Computed values

Formula	Symmetry	Method	Remark	Result	measured
RaCo2(PO4)2	P-3, trigonal	r²SCAN+U	-	site magnetic moment (max.) 2.50 μB; spontaneous magnetization 0.00 T; energetic preference for ferromagnetism over the lowest-lying alternative ordering -2 meV per magnetic atom	-
CuMnVO4	Cmcm	r²SCAN+U	-	site magnetic moment (max.) 4.21 μB; spontaneous magnetization 0.00 T; energetic preference for ferromagnetism over the lowest-lying alternative ordering -7 meV per magnetic atom	-
perovskite GdScO3	-	r²SCAN	-	site magnetic moment (max.) 6.85 μB; spontaneous magnetization 0.00 T; energetic preference for ferromagnetism over the lowest-lying alternative ordering -2 meV per magnetic atom	-
Ni5GeO4(BO3)2	Pmc2_1, orthorhombic	r²SCAN+U	the magnetic order is undecided	site magnetic moment (max.) 1.68 μB; spontaneous magnetization 0.14 T; energetic preference for ferromagnetism over the lowest-lying alternative ordering -22 meV per magnetic atom	-
Ho6NpO12	R-3, rhombohedral	r²SCAN	4f moments left out; the magnetic order is undecided	site magnetic moment (max.) 1.02 μB; spontaneous magnetization 0.04 T; energetic preference for ferromagnetism over the lowest-lying alternative ordering 0.0 meV per magnetic atom	-
Sc4FeAl3	P4/mmm, tetragonal	r²SCAN	the magnetic order is undecided	site magnetic moment (max.) 2.25 μB; spontaneous magnetization 0.08 T; modulus of the electron spin polarization P(EF) 17 %; energetic preference for ferromagnetism over the lowest-lying alternative ordering 2 meV per magnetic atom	-
CaFe3Si4O12	C2, monoclinic	r²SCAN+U	-	site magnetic moment (max.) 3.51 μB; spontaneous magnetization 0.00 T; energetic preference for ferromagnetism over the lowest-lying alternative ordering -1 meV per magnetic atom	-
CoPt2Al4	R-3m, rhombohedral	r²SCAN	-	site magnetic moment (max.) 0.90 μB; spontaneous magnetization 0.00 T; modulus of the electron spin polarization P(EF) 0.00 %; energetic preference for ferromagnetism over the lowest-lying alternative ordering -25 meV per magnetic atom	-
Ba3Fe2O5	Immm	r²SCAN+U	-	site magnetic moment (max.) 3.38 μB; spontaneous magnetization 0.00 T; energetic preference for ferromagnetism over the lowest-lying alternative ordering -90 meV per magnetic atom	-
Suzuki phase Na6MnCl8	-	r²SCAN	-	site magnetic moment (max.) 4.47 μB; spontaneous magnetization 0.00 T; energetic preference for ferromagnetism over the lowest-lying alternative ordering -1 meV per magnetic atom	-
NiV2S4	C2/m, monoclinic	r²SCAN	-	site magnetic moment (max.) 1.57 μB; spontaneous magnetization 0.21 T; modulus of the electron spin polarization P(EF) 100 %; energetic preference for ferromagnetism over the lowest-lying alternative ordering -61 meV per magnetic atom	-
Sc6Fe2In	Immm	r²SCAN	-	site magnetic moment (max.) 2.23 μB; spontaneous magnetization 0.08 T; modulus of the electron spin polarization P(EF) 5 %; energetic preference for ferromagnetism over the lowest-lying alternative ordering 12 meV per magnetic atom	-
Sr2MnWO6	P2_1/c, monoclinic	r²SCAN+U	-	site magnetic moment (max.) 4.20 μB; spontaneous magnetization 0.00 T; energetic preference for ferromagnetism over the lowest-lying alternative ordering -9 meV per magnetic atom	ordered moment = 4.54 μB (for Mn, 2.4 K, neutron powder diffraction)
Hf3Ga2	P4/mbm	r²SCAN	the magnetic order is undecided	site magnetic moment (max.) 0.26 μB; spontaneous magnetization 0.00 T; modulus of the electron spin polarization P(EF) 0.00 %; energetic preference for ferromagnetism over the lowest-lying alternative ordering -1 meV per magnetic atom	-
Fe3Zn	Cmmm	r²SCAN	the magnetic order is undecided	site magnetic moment (max.) 2.82 μB; spontaneous magnetization 0.00 T; modulus of the electron spin polarization P(EF) 0.00 %; energetic preference for ferromagnetism over the lowest-lying alternative ordering -2 meV per magnetic atom	-
Zr4AlN2	P6_3/mmc, hexagonal	r²SCAN	the magnetic order is undecided	site magnetic moment (max.) 0.07 μB; spontaneous magnetization 0.06 T; modulus of the electron spin polarization P(EF) 30 %	-